Computed values

GLLB-SC run on BiSbTe3 (P3m1) finished: theoretical band gap = 0.58 eV
GGA-PBEsol run on MgZnTi2O6 (C2/c) finished: theoretical band gap = 3.45 eV
r²SCAN run on Sr2FeTaO6 (P4/mmm), uniaxial strain ε = +0.5% along [100] finished: theoretical band gap = 0.00 eV; vs experiment: Sr2FeTaO6 (alloy, Pnma): band gap = 2.08 eV (nanostructure, diffuse reflectance)
GGA-PBEsol run on fluorite-type CoSi2 (Fm-3m), at 4.5 GPa finished: theoretical band gap = 0.00 eV
GW (G0W0@PBE) run on titanium orthosilicate (Cmmm), uniaxial strain ε = +4.5% along [001] finished: theoretical band gap = 2.85 eV
optB88-vdW run on W2MoReS8 (P3m1) finished: theoretical band gap = 0.00 eV
GW (G0W0@PBE) run on WMo3Se8 (Pmm2) finished: theoretical band gap = 1.25 eV
HSEsol run on Ga5BAs6 (P3m1) finished: theoretical band gap = 0.49 eV
HSE06@PBE run on ZrSn4S10 (P-3m1), -1.6% (0001) biaxial strain finished: theoretical band gap = 1.81 eV
r2SCANh run on TlYS2 (R-3m) finished: theoretical band gap = 2.23 eV
GGA-PBEsol run on Re3MoO12 (P4mm), constrained to the W3MoO12 lattice finished: theoretical band gap = 0.00 eV
rev-vdW-DF2 run on SnGe3Se4 (Pm), uniaxial strain ε = -1% along [100] finished: theoretical band gap = 0.55 eV
GGA-PBE run on SrAl2HfO6 (Imm2), +3% (100) biaxial strain finished: theoretical band gap = 4.14 eV
GGA-PBEsol run on cadmium diiodide, atomically thin sheet finished: theoretical band gap = 2.44 eV
GGA-PBE run on Ca2MoWO8 (I-4) finished: theoretical band gap = 3.62 eV
B3LYP run on NaCu7O4 (P2/m) finished: theoretical band gap = 2.62 eV
GGA-PBE run on Sc5C3N (P6_3mc), P = 1.5 GPa finished: theoretical band gap = 0.00 eV
GGA-PBEsol run on BaPbHf2O6 (Pmm2), +1.6% uniaxial strain along [001] finished: theoretical band gap = 3.57 eV
GGA-PBEsol run on indium(II) telluride, atomically thin sheet finished: theoretical band gap = 1.25 eV
HSE run on Pb2SnTiO6 (P21/c) finished: theoretical band gap = 2.68 eV
GGA-PBE run on ferroelectric LiTaO3 (R3c) finished: theoretical band gap = 3.83 eV; vs experiment: optical gap = 4.64 eV (single crystal, optical absorption)
DFT-LDA run on YAl2BN4 (Amm2) finished: theoretical band gap = 0.00 eV
GGA-PBEsol run on tellurium (Pm-3m), -3.6% biaxial (001) strain at constant perpendicular cell length finished: theoretical band gap = 0.00 eV; vs experiment: unstrained Te (P3121): band gap = 0.34 eV (300 K)
r²SCAN run on MgPbHfTiO6 (Amm2), P = 6 GPa finished: theoretical band gap = 2.13 eV